Calculated properties

DFT (PBE) gives RuCo3Si4 [R3] (+2% biaxial strain in the (0001) plane) a strain normal to the (0001) plane of -1.546 %.
HSE06@PBE gives MgCdSe2 [P6_3mc] a theoretical band gap of 2.07 eV.
DFT (PBEsol) gives LuScTa2O8 [P2] (-3% strain along the [001] axis, no transverse cell relaxation) (remark: doubtful) a theoretical band gap of 4.12 eV.
DFT (PBEsol) predicts that Hf2PdPtGeSi [Pmm2] has a volume of 18.6 Å³ per atom.
HSE06 hybrid DFT gives TiGe2O6 [C2] a theoretical band gap of 5.99 eV.
rSCAN predicts that Ga2NAs [Pmn21] has a theoretical band gap of 0.00 eV.
HSE03 gives a two-dimensional (2D) nanosheet of W2SSe3 a theoretical band gap of 1.91 eV.
DFT (PBEsol) gives YInN2 [P4/nmm] (biaxial ε_∥ = +1.5%, (001) plane) an energy relative to the unstrained cell of 4.831 meV/atom and a mean in-plane stress, positive in tension of 3.877 GPa.
DFT (PBE) predicts that HfNb4N5 [I4/mmm] (+0.75% uniaxial strain along [001]) has a lattice constant a of 3.120 Å, a lattice constant c of 22.78 Å, a density of 9.290 g/cm³, a mean distance to the nearest neighbour of 2.211 Å, a shortest distance from Nb to its first shell of neighbours of 2.221 Å and a longest distance from Nb to its first shell of neighbours of 2.446 Å.
DFT (PBEsol) predicts that BiTiO3 [Pm-3m] (at 4 GPa) has a density of states within about 0.2 eV of the Fermi level of 0.440 states/eV per atom.
SevenNet-0 (machine-learned potential) gives LaBiAl2O6 [P4/mmm] (remark: without LO-TO splitting) a highest zone-center phonon frequency of 680 cm⁻¹.
DFT-LDA predicts that PdSiC [F-43m] (constrained to the NiSiC lattice) has a density of states within about 0.2 eV of the Fermi level of 0.324 states/eV per atom and a mean Fermi velocity of 5.270 10⁵ m/s.
HSE03 gives LiHNb2O6 [R3] a theoretical band gap of 4.23 eV.
DFT (PBEsol) predicts that Li2FeCoO4 [I-4m2] has a density of 5.002 g/cm³, a mean distance to the nearest neighbour of 1.913 Å, a lattice constant a of 3.951 Å, a lattice constant c of 8.193 Å and a shortest distance from Co to another atom of 1.907 Å.
DFT (PBEsol) predicts that a two-dimensional (2D) nanosheet of Bi3Sb3SeS2Te6 (ε_biax = +1.6% in plane) has an energy relative to the unstrained cell of 3.405 meV/atom and a mean in-plane stress, positive in tension of 1.205 N/m.
DFT (PBE) gives Li4TeO5 [P-1] (biaxial ε_∥ = -1.5%, (010) plane) a mean electron effective mass of 0.67 electron masses.
HSE06@PBE predicts that CaHBO3 [P2_1/c] (biaxial ε_∥ = -2%, (001) plane) has a theoretical smallest direct gap of 6.755 eV.
DFT-LDA predicts that Pd2NCl [P-4m2] has a lowest optical phonon at the zone centre (negative if imaginary) of 113.3 cm⁻¹.
rev-vdW-DF2 gives MnPO3 [C2/m] a volume of 11.8 Å³ per atom.
PBE+D3(BJ) gives titanium disulfide (TiS2) [P-3m1] (biaxial ε_∥ = +1.2%, (0001) plane) a theoretical band gap of 0.00 eV. In experiments on unstrained TiS2 (P-3m1), the band gap is 0.2 eV (approximate, degenerate semiconductor).
DFT (PBEsol) gives Ti8CN3 [C222] (under biaxial strain of +3% in the (001) plane, other dimensions fixed) a mean distance to the nearest neighbour of 2.071 Å, a shortest distance from C to its first shell of neighbours of 2.087 Å and a longest distance from C to its first shell of neighbours of 2.113 Å.
mBJ gives Sn2AlTaO6 [P4/mmm] a hole mass (harmonic mean over directions) of 0.448 m_e.
GW (G0W0 from PBE) gives cubic lead fluoride ([110], [001] shear strain component = +4.5%) a theoretical band gap of 6.16 eV. When unstrained PbF2 (Fm-3m) is measured, the band gap is 5.84 eV (298 K, reflectance).
WC gives B13N2 [R-3m] (at 16 GPa) a theoretical band gap of 0.00 eV.